Calculated properties

Mn3Sn in P63/mmc, sheared by +3.6% between the [0001] and [1-100] axes
functional: HISS
calculated VBM–CBM gap: 0.00 eV

Fe5Sn in P-3m1, -3% equibiaxial strain in (0001)
functional: PET-OMat-S (machine-learned potential)
average volume per atom: 12.5 Å³/atom

Ta2PdS6 in C2/m, +2% biaxial strain in the (100) plane
functional: vdW-DF-C09
calculated VBM–CBM gap: 0.00 eV
experiment: Ta2PdS6 (C2/m): band gap 0.82 eV (nanostructure, 3 layers)

MnNb2Pt9 in P4/mmm
functional: PET-OMat-S (machine-learned potential)
average volume per atom: 15.8 Å³/atom

S4Se6Sn5 in C2/m
functional: r2SCAN+D3(BJ)
heat of formation: -0.49 eV atom⁻¹

GaPt2Si in P21/m
functional: GGA-PBEsol
DOS within ~0.2 eV of EF: 0.225 states/eV per atom

chalcopyrite CuInSe2 in I-42d
functional: PET-OMAD-S (machine-learned potential)
average volume per atom: 24.1 Å³/atom
experiment: volume 24.24 Å³/atom (diffraction)

SeO2 in P212121, +3.6% shear strain between [100] and [001]
functional: HSE06+D3
calculated VBM–CBM gap: 4.73 eV

BaLaO6SrTa in Cm, uniaxial [001] strain of -3%
functional: HSE06 hybrid DFT
calculated VBM–CBM gap: 5.17 eV

CoLaMnP2 in F222
functional: GGA-PBEsol
average volume per atom: 15.5 Å³/atom

MgScAu in P-62m
functional: HSE06 hybrid DFT
DOS within ~0.2 eV of EF: 0.716 states/eV per atom

Al2MnNi in P4/mmm
functional: MACE-MPA-0 (machine-learned potential)
lowest optical-branch frequency at the BZ center (negative for an imaginary mode): 149.0 cm^-1

HfS2 in R-3m
functional: r2SCAN+rVV10
remark: doubtful: it includes the strain energy of another functional's geometry
heat of formation: -1.88 eV atom⁻¹

Sc6AlGaO2 in Fmmm
functional: vdW-DF-C09
DOS within ~0.2 eV of EF: 0.567 states/eV per atom

Cd2Zn5Te7 in R3m
functional: optB88-vdW
remark: doubtful: it includes the strain energy of another functional's geometry
heat of formation: -0.35 eV atom⁻¹

Sc5Cu4Al in P4/mmm, +4.5% uniaxial strain along [100]
functional: r2SCAN meta-GGA
average volume per atom: 17.7 Å³/atom